We ran r2SCAN+U on Ni4MnCl10 (C2/m) (remark: the magnetic order is undecided) and found that its largest atomic magnetic moment is 4.48 Bohr magnetons, its saturation magnetisation μ_0M_s is 0.00 T and its ferromagnetic stabilization energy relative to the lowest competing magnetic order is 0.0 meV per magnetic atom.
We ran r2SCAN+rVV10 on florenskyite (TiFeP) and found that its largest atomic magnetic moment is 0.99 Bohr magnetons, its saturation magnetisation μ_0M_s is 0.00 T, its absolute value of the spin polarization at EF is 0.0 % and its ferromagnetic stabilization energy relative to the lowest competing magnetic order is -13 meV per magnetic atom.
We ran DFT-r2SCAN on trigonal Mg2MnPBr3 (P3m1) and found that its largest atomic magnetic moment is 3.74 Bohr magnetons, its saturation magnetisation μ_0M_s is 0.00 T and its ferromagnetic stabilization energy relative to the lowest competing magnetic order is -424 meV per magnetic atom.
We ran DFT-PBE on perovskite NaCoF3 and found that its largest atomic magnetic moment is 2.51 Bohr magnetons, its saturation magnetisation μ_0M_s is 0.00 T and its ferromagnetic stabilization energy relative to the lowest competing magnetic order is -80 meV per magnetic atom. In experiments on it, the ordered moment is 2.89 μB (for Co, at 4 K, by neutron diffraction, on a powder).
When cubic YCmH3 (Fd-3m) is calculated with DFT-r2SCAN, the largest atomic magnetic moment is 6.39 Bohr magnetons, the saturation magnetisation μ_0M_s is 0.00 T, the absolute value of the spin polarization at EF is 0.0 % and the ferromagnetic stabilization energy relative to the lowest competing magnetic order is -23.4 meV per magnetic atom.
We ran r2SCAN+U on monoclinic MnCrGeO6 (C2/m) (remark: the magnetic order is undecided) and found that its largest atomic magnetic moment is 2.55 Bohr magnetons, its saturation magnetisation μ_0M_s is 0.00 T and its ferromagnetic stabilization energy relative to the lowest competing magnetic order is -0.5 meV per magnetic atom.
When U2O2Se (P-3m1) is calculated with DFT-r2SCAN, the largest atomic magnetic moment is 2.13 Bohr magnetons, the saturation magnetisation μ_0M_s is 0.00 T, the absolute value of the spin polarization at EF is 0.0 % and the ferromagnetic stabilization energy relative to the lowest competing magnetic order is -216 meV per magnetic atom.
When cubic Lu6Co6Ni16Al (Fm-3m) is calculated with DFT-PBEsol, the largest atomic magnetic moment is 1.30 Bohr magnetons, the saturation magnetisation μ_0M_s is 0.32 T, the absolute value of the spin polarization at EF is 59 % and the ferromagnetic stabilization energy relative to the lowest competing magnetic order is 21 meV per magnetic atom.
When FeCo2Rh (Fm-3m) is calculated with DFT-r2SCAN, the largest atomic magnetic moment is 3.07 Bohr magnetons, the saturation magnetisation μ_0M_s is 1.88 T, the absolute value of the spin polarization at EF is 70 % and the ferromagnetic stabilization energy relative to the lowest competing magnetic order is 275 meV per magnetic atom.
When trigonal NaVTe2 (P-3m1) is calculated with DFT-PBE, the largest atomic magnetic moment is 2.07 Bohr magnetons, the saturation magnetisation μ_0M_s is 0.22 T, the absolute value of the spin polarization at EF is 98 % and the ferromagnetic stabilization energy relative to the lowest competing magnetic order is 12 meV per magnetic atom.
When monoclinic manganese sesquioxide (C2/c) is calculated with DFT-r2SCAN, the largest atomic magnetic moment is 3.22 Bohr magnetons and the saturation magnetisation μ_0M_s is 0.00 T. Measurements on Mn2O3 (Pbca) find an ordered moment of 3.3 μB (for Mn, 2 K, neutron powder diffraction).
When KRu4O8 (I4/m) is calculated with DFT-r2SCAN, the largest atomic magnetic moment is 0.81 Bohr magnetons, the saturation magnetisation μ_0M_s is 0.00 T, the absolute value of the spin polarization at EF is 0.0 % and the ferromagnetic stabilization energy relative to the lowest competing magnetic order is -67 meV per magnetic atom.
When monoclinic Cu4Au2O7 (C2) is calculated with DFT-r2SCAN, the largest atomic magnetic moment is 0.54 Bohr magnetons and the saturation magnetisation μ_0M_s is 0.00 T.
When monoclinic BaLa3Fe4O12 (Cm) is calculated with r2SCAN+U (remark: the magnetic order is undecided), the largest atomic magnetic moment is 3.90 Bohr magnetons, the saturation magnetisation μ_0M_s is 0.43 T, the absolute value of the spin polarization at EF is 100 % and the ferromagnetic stabilization energy relative to the lowest competing magnetic order is -76 meV per magnetic atom.
We ran DFT-r2SCAN on tetragonal triiron tetraselenide (P-42m) and found that its largest atomic magnetic moment is 3.31 Bohr magnetons, its saturation magnetisation μ_0M_s is 0.00 T and its ferromagnetic stabilization energy relative to the lowest competing magnetic order is -459 meV per magnetic atom. In experiments on Fe3Se4 (monoclinic Cr3S4 type, C2/m), the ordered moment is 2.89 μB (powder, for Fe, 4.2 K, neutron diffraction). In experiments on Fe3Se4 (monoclinic, NiAs type with ordered vacancies, C2/m), the saturation magnetisation is 0.101 T (single crystal, 90 K, torque).
We ran r2SCAN+U on rhombohedral Ba3Fe4CrO12 (R3) and found that its largest atomic magnetic moment is 3.70 Bohr magnetons, its saturation magnetisation μ_0M_s is 0.00 T and its ferromagnetic stabilization energy relative to the lowest competing magnetic order is -318 meV per magnetic atom.
We ran DFT-r2SCAN on cubic Co3PdN (Pm-3m) and found that its largest atomic magnetic moment is 1.74 Bohr magnetons, its saturation magnetisation μ_0M_s is 1.21 T, its absolute value of the spin polarization at EF is 82 % and its ferromagnetic stabilization energy relative to the lowest competing magnetic order is 91 meV per magnetic atom. When Co3PdN (Pm-3m) is measured, the ordered moment is 1.2 μB (film, for Co, magnetometry).
When orthorhombic Cs2Co2O5 (Cccm) is calculated with r2SCAN+U, the largest atomic magnetic moment is 2.78 Bohr magnetons, the saturation magnetisation μ_0M_s is 0.00 T and the ferromagnetic stabilization energy relative to the lowest competing magnetic order is -468 meV per magnetic atom.
When monoclinic LiCo2O4 (P2/m) is calculated with r2SCANh, the largest atomic magnetic moment is 0.93 Bohr magnetons, the saturation magnetisation μ_0M_s is 0.00 T and the ferromagnetic stabilization energy relative to the lowest competing magnetic order is -26 meV per magnetic atom.
We ran DFT-r2SCAN on rhombohedral NaYb(CO3)2 (R-3) (remark: the magnetic order is undecided) and found that its largest atomic magnetic moment is 0.91 Bohr magnetons, its saturation magnetisation μ_0M_s is 0.00 T and its ferromagnetic stabilization energy relative to the lowest competing magnetic order is -0.4 meV per magnetic atom.
When CrO (I4/mmm) is calculated with DFT-r2SCAN, the largest atomic magnetic moment is 3.14 Bohr magnetons, the saturation magnetisation μ_0M_s is 0.00 T, the absolute value of the spin polarization at EF is 0.0 % and the ferromagnetic stabilization energy relative to the lowest competing magnetic order is -210 meV per magnetic atom.
When tetragonal ZrFe2Ir5 (I4/mmm) is calculated with DFT-r2SCAN, the largest atomic magnetic moment is 3.16 Bohr magnetons, the saturation magnetisation μ_0M_s is 0.00 T, the absolute value of the spin polarization at EF is 0.0 % and the ferromagnetic stabilization energy relative to the lowest competing magnetic order is -99 meV per magnetic atom.
When triclinic Nd4Ni4O11 (P-1) is calculated with r2SCAN+U (remark: 4f moments left out), the largest atomic magnetic moment is 1.49 Bohr magnetons, the saturation magnetisation μ_0M_s is 0.21 T, the absolute value of the spin polarization at EF is 100 % and the ferromagnetic stabilization energy relative to the lowest competing magnetic order is 44 meV per magnetic atom.
We ran DFT-r2SCAN on hexagonal CaRu3B2 (P6/mmm) and found that its largest atomic magnetic moment is 0.46 Bohr magnetons, its saturation magnetisation μ_0M_s is 0.24 T, its absolute value of the spin polarization at EF is 48 % and its ferromagnetic stabilization energy relative to the lowest competing magnetic order is 1 meV per magnetic atom.
When tetragonal KFeSb (P4/nmm) is calculated with r2SCAN+rVV10, the largest atomic magnetic moment is 3.12 Bohr magnetons, the saturation magnetisation μ_0M_s is 0.00 T and the ferromagnetic stabilization energy relative to the lowest competing magnetic order is -311 meV per magnetic atom.
We ran r2SCAN+U on tetragonal Rb5Co2F12 (P4/m) (remark: the magnetic order is undecided) and found that its largest atomic magnetic moment is 0.91 Bohr magnetons, its saturation magnetisation μ_0M_s is 0.04 T and its ferromagnetic stabilization energy relative to the lowest competing magnetic order is 0.0 meV per magnetic atom.
We ran DFT-r2SCAN on monoclinic Na5Sc3Mo2Te10 (C2/m) and found that its largest atomic magnetic moment is 2.35 Bohr magnetons, its saturation magnetisation μ_0M_s is 0.00 T and its ferromagnetic stabilization energy relative to the lowest competing magnetic order is -9 meV per magnetic atom.
We ran DFT-PBE on Heusler Co2ZnGe and found that its largest atomic magnetic moment is 0.45 Bohr magnetons, its saturation magnetisation μ_0M_s is 0.00 T, its absolute value of the spin polarization at EF is 0.0 % and its ferromagnetic stabilization energy relative to the lowest competing magnetic order is -10 meV per magnetic atom.
We ran DFT-PBE on spinel CuCr2Se4 and found that its largest atomic magnetic moment is 2.69 Bohr magnetons, its saturation magnetisation μ_0M_s is 0.43 T, its absolute value of the spin polarization at EF is 58 % and its ferromagnetic stabilization energy relative to the lowest competing magnetic order is 56 meV per magnetic atom. In experiments on it, the ordered moment is 2.64 μB (for Cr, by polarised neutron diffraction, on a single crystal) and the saturation moment per atom is 0.706 μB (spinel, 4 K).
When monoclinic CaFeO(AsO4) (C2/c) is calculated with r2SCAN+rVV10, the largest atomic magnetic moment is 3.68 Bohr magnetons, the saturation magnetisation μ_0M_s is 0.00 T and the ferromagnetic stabilization energy relative to the lowest competing magnetic order is -213 meV per magnetic atom.
When trigonal NiClF (P3m1) is calculated with r2SCAN+U+rVV10 (remark: the magnetic order is undecided), the largest atomic magnetic moment is 1.69 Bohr magnetons, the saturation magnetisation μ_0M_s is 0.00 T and the ferromagnetic stabilization energy relative to the lowest competing magnetic order is 0.0 meV per magnetic atom.
We ran BEEF-vdW on rhombohedral LiPdF3 (R3c) and found that its largest atomic magnetic moment is 1.25 Bohr magnetons, its saturation magnetisation μ_0M_s is 0.00 T and its ferromagnetic stabilization energy relative to the lowest competing magnetic order is -109 meV per magnetic atom.